When TlCu$_2$Se$_2$ (I4/mmm) ((100)-plane biaxial strain: -1.2%) is calculated with DFT-PBE, the atomic volume is 21.6 A^3/atom.

When VMg$_7$ (I4/mmm) is calculated with PET-OMat-S (machine-learned potential) (remark: doubtful), the atomic volume is 21.6 A^3/atom.

When MgNaAs (P4/nmm) (under uniaxial strain of +0.75% in the [001] direction) is calculated with revPBE, the atomic volume is 24.5 A^3/atom. Experimentally, unstrained MgNaAs (P4/nmm) has a volume of 23.26 Å³/atom (diffraction).

We ran DFT-PBE on MoVN$_2$ (P-3m1) and found that its atomic volume is 9.4 A^3/atom.

We ran DFT-PBEsol on In6Se7 (P21/m) (+1% uniaxial strain along [100]) and found that its atomic volume is 25.4 A^3/atom. Measurements on unstrained In6Se7 (P21) find a volume of 25.55 Å³/atom (diffraction).

We ran DFT-r2SCAN on B20 RuGe and found that its atomic volume is 14.3 A^3/atom.

When AlGa$_3$N$_4$ (Cm) ((001)-plane biaxial strain: +3%) is calculated with PET-OMat-S+D3(BJ) (machine-learned potential), the atomic volume is 11.6 A^3/atom.

When In3Ga2BN6 (P3m1) is calculated with DFT-PBE, the atomic volume is 13.0 A^3/atom.

When V$_2$TiNbO$_8$ (Pm) is calculated with MACE-MPA-0 (machine-learned potential), the atomic volume is 11.2 A^3/atom.

When TaWCo6 (P4/mmm) (-2.4% biaxial strain in the (001) plane) is calculated with DFT-PBEsol, the atomic volume is 11.1 A^3/atom.

We ran PET-MAD-S 1.6 (machine-learned potential) on L11 CuNi (R-3m) (under uniaxial strain of -1.6% in the [1-100] direction) and found that its atomic volume is 10.7 A^3/atom.

We ran PET-OMat-S (machine-learned potential) on monoclinic In2AlGaN3As (Cm) and found that its atomic volume is 15.9 A^3/atom.